Simulation summary

According to PET-OMAD-S (machine-learned potential), Ge3Si5 (R3m) (-1.6% uniaxial strain along [0001]) has a softest optical mode frequency at q = 0 (negative if unstable) of 55.21 cm⁻¹.
According to GFN1-xTB (tight binding), Ti$_3$N (P6$_3$22, no. 182) has a softest optical mode frequency at q = 0 (negative if unstable) of 161.7 cm⁻¹.
When TiO2 (I41/amd) is measured, the thermal conductivity is 13.9 W/(m K) (film, 345 nm, in the basal plane, 295 K, beam-offset time-domain thermoreflectance) and the thermal conductivity is 4.3 W/(m K) (film, 345 nm, along c, 295 K, time-domain thermoreflectance). When TiO2 (anatase, I41/amd) is measured, the thermal conductivity is 5.7 W/(m K) (300 nm polycrystalline sputtered film, through-thickness, electrical conductivity below 3 S/m, pulsed light heating thermoreflectance). According to PET-OMAD-S (machine-learned potential), anatase titanium(IV) oxide (-0.8% [001] uniaxial strain) has a softest optical mode frequency at q = 0 (negative if unstable) of 123.1 cm⁻¹, a directionally averaged lattice thermal conductivity κ$_L$ at 300 K of 9.253 W/mK, a lattice thermal conductivity perpendicular to the c axis at 300 K of 11.15 W/mK, a κ$_{ph}$ ∥ c at 300 K of 5.449 W/mK and a lattice thermal conductivity (κ$_{xx}$ + κ$_{yy}$ + κ$_{zz}$)/3 at 300 K with one isotope per element of 9.280 W/mK.
According to GGA-PBEsol, KLiMg2Bi2 (P4mm) has a softest optical mode frequency at q = 0 (negative if unstable) of 54.07 cm⁻¹.
According to PET-OMat-S (machine-learned potential), AlInSc$_2$N$_4$ (Cmmm, no. 65) has a softest optical mode frequency at q = 0 (negative if unstable) of 125.3 cm⁻¹.
According to HSE06 hybrid DFT, Mn$_2$SrSb$_2$ (P-3m1, no. 164) (+2% biaxial strain in (0001), no Poisson relaxation) (remark: not the ground state; doubtful: it relaxed to a cell whose proportions differ from the given one's by over 8%) has a softest optical mode frequency at q = 0 (negative if unstable) of 61.57 cm⁻¹.
At the r2SCAN meta-GGA level, HfPb$_2$OS$_3$ (Immm, no. 71) shows a softest optical mode frequency at q = 0 (negative if unstable) of -119.4 cm⁻¹.
At the MACE-MPA-0 (machine-learned potential) level, CuLa$_3$Ge$_3$ (Imm2, no. 44) (-3% biaxial strain in (001), no Poisson relaxation) shows a softest optical mode frequency at q = 0 (negative if unstable) of 46.39 cm⁻¹.
At the r2SCAN meta-GGA level, epsilon-dititanium nitride (+0.75% [110] uniaxial strain) shows a softest optical mode frequency at q = 0 (negative if unstable) of 78.16 cm⁻¹.
At the GGA-PBEsol level, CuMo$_3$ (Immm, no. 71) shows a softest optical mode frequency at q = 0 (negative if unstable) of 122.3 cm⁻¹, an electron-phonon mass enhancement parameter λ of 0.673 and an electron mean free path at 300 K of 3.716 nm.
At the GGA-PBEsol level, SnGe$_6$Si (P3m1, no. 156) (under 0.5 GPa) shows a softest optical mode frequency at q = 0 (negative if unstable) of 40.61 cm⁻¹.
At the GGA-PBEsol level, Heusler alloy Ru$_2$TiGe shows a softest optical mode frequency at q = 0 (negative if unstable) of 209.8 cm⁻¹.
At the HSE06 hybrid DFT level, TlMgAsCl$_6$ (P312, no. 149) (keeping the MgTlSbCl$_6$ lattice) shows a softest optical mode frequency at q = 0 (negative if unstable) of -37.42 cm⁻¹.
At the MACE-MPA-0 (machine-learned potential) level, RuMn$_2$Cr (Fm-3m, no. 225) (keeping the CrMn$_2$Ni lattice) shows a softest optical mode frequency at q = 0 (negative if unstable) of 183.9 cm⁻¹.
At the GGA-PBEsol level, Au$_2$IrIn$_3$ (P4/mmm, no. 123) shows a softest optical mode frequency at q = 0 (negative if unstable) of 21.24 cm⁻¹.
According to HSE06 hybrid DFT, Pt$_5$Co (P4/mmm, no. 123) has a softest optical mode frequency at q = 0 (negative if unstable) of 41.26 cm⁻¹.
At the r2SCAN meta-GGA level, Ir$_3$CoSb$_4$S$_4$ (R3, no. 146) shows a softest optical mode frequency at q = 0 (negative if unstable) of 107.2 cm⁻¹.
At the PET-OMAD-S (machine-learned potential) level, CuSi$_2$P$_3$ (Imm2, no. 44) shows a softest optical mode frequency at q = 0 (negative if unstable) of 102.8 cm⁻¹, a directionally averaged lattice thermal conductivity κ$_L$ at 300 K of 23.61 W/mK and a lattice thermal conductivity (κ$_{xx}$ + κ$_{yy}$ + κ$_{zz}$)/3 at 300 K with one isotope per element of 23.93 W/mK.
At the GGA-PBEsol level, CdSiF$_6$ (R-3, no. 148) (+1% (10-10) biaxial strain) shows a softest optical mode frequency at q = 0 (negative if unstable) of 102.1 cm⁻¹.
At the optB86b-vdW level, Ir4N (Pm-3m) shows a softest optical mode frequency at q = 0 (negative if unstable) of -356.2 cm⁻¹.
At the HSE06 hybrid DFT level, ZrGa7 (Fm-3m) shows a softest optical mode frequency at q = 0 (negative if unstable) of -34.67 cm⁻¹.
At the r2SCAN meta-GGA level, AuCs$_2$As (Cmcm, no. 63) (-0.75% (001) biaxial strain) shows a softest optical mode frequency at q = 0 (negative if unstable) of 30.28 cm⁻¹.
At the GGA-PBEsol level, SnBi$_2$CaO$_6$ (R3, no. 146) (uniaxial ε_[11-20] = +1%, ε$_⊥$ = 0) shows a softest optical mode frequency at q = 0 (negative if unstable) of 71.96 cm⁻¹, an average ε$_∞$ of 5.635 and a mean long-wavelength refractive index of 2.374.
At the PET-MAD-S 1.6 (machine-learned potential) level, K3ZnF6 (P-1) shows a softest optical mode frequency at q = 0 (negative if unstable) of 68.72 cm⁻¹.